Computed values

Cd3SSe3Sn2Te [Cm, #8] was studied in PET-OMat-S (machine-learned potential), where its bulk elastic modulus equals 22 GPa.
GeMoO4 [P-42_1m, #113] was studied in MACE-MPA-0 (machine-learned potential), where its bulk elastic modulus equals 198 GPa.
Within r²SCAN, Ge2MoZr2 [P4/mbm, #127] (at the lattice parameters of Ti2MoGe2) is found to have a bulk elastic modulus of 275 GPa.
Within SevenNet-0 (machine-learned potential), F6K2NNa [Fm-3m, #225] is found to have a bulk elastic modulus of 52 GPa.
MgZnSn2As4 [Aem2] was studied in SevenNet-0 (machine-learned potential), where its bulk elastic modulus equals 47 GPa.
Within MACE-MPA-0 (machine-learned potential), AlNa2NiO4 [P2/m, #10] (remark: not the ground state) is found to have a bulk elastic modulus of 105 GPa.
AlCoPt3Ti3 [C222, #21] was studied in EAM (force field), where its bulk elastic modulus equals 178 GPa.
Within PET-OMat-S (machine-learned potential), Co4Si5Ta [P4/mmm, #123] is found to have a bulk elastic modulus of 198 GPa.
B4MgMn2W [Pmmm, #47] (at the lattice parameters of MgCrMn2B4) was studied in r²SCAN, where its bulk elastic modulus equals 271 GPa.
Within Stillinger-Weber (force field), ZnSe (zinc selenide) [R3m, #160] is found to have a bulk elastic modulus of 63 GPa. Measurements on ZnSe (F-43m) find a bulk modulus of 59 GPa (polycrystal, 298 K).
HfPtS2Se2 [Cm, #8] (at the lattice parameters of HfSnS2Se2) was studied in rVV10, where its bulk elastic modulus equals 16 GPa.
Within MACE-MPA-0 (machine-learned potential), SiTe3 [P4/mmm, #123] is found to have a bulk elastic modulus of 37 GPa.
Within PET-OMat-S (machine-learned potential), WRuCo4 [F-43m] is found to have a bulk elastic modulus of 149 GPa.
CdO (cadmium oxide) [Fm-3m, #225] (at the lattice parameters of CaO) was studied in rev-vdW-DF2, where its bulk elastic modulus equals 110 GPa. Experimentally, unstrained CdO (halite, Fm-3m) has a bulk modulus of 148 GPa (static compression).
Hg2RbSb2Tl [P-3m1, #164] was studied in vdW-DF2, where its bulk elastic modulus equals 18 GPa.
Within rev-vdW-DF2, Al2Ca2S5 [P-3m1, #164] is found to have a bulk elastic modulus of 43 GPa.
Within GGA-PBEsol, O4PtTi [P2/m, #10] is found to have a bulk elastic modulus of 248 GPa.
Ta5Ti2 [I4/mmm, #139] was studied in PET-OMAD-S (machine-learned potential), where its bulk elastic modulus equals 149 GPa.
Within vdW-DF, CrP2 (chromium diphosphide) [P-6m2, #187] is found to have a bulk elastic modulus of 118 GPa.
BaFNaSe [P4/nmm, #129] was studied in SevenNet-0 (machine-learned potential), where its bulk elastic modulus equals 36 GPa.
Within rigid-ion Morse (force field), MgNiO2 [Pmmm, #47] is found to have a bulk elastic modulus of 180 GPa.
cubic germanium selenide (pressure: 2 GPa) was studied in rev-vdW-DF2, where its bulk elastic modulus equals 68 GPa. Measurements on GeSe (Pnma) at ambient pressure find a bulk modulus of 37.9 GPa.
Within GGA-PBEsol, HgSc4Zr [P4/mmm, #123] is found to have a bulk elastic modulus of 69 GPa.
Within PET-MAD-S 1.6 (machine-learned potential), HfNSc [P-6m2, #187] is found to have a bulk elastic modulus of 126 GPa.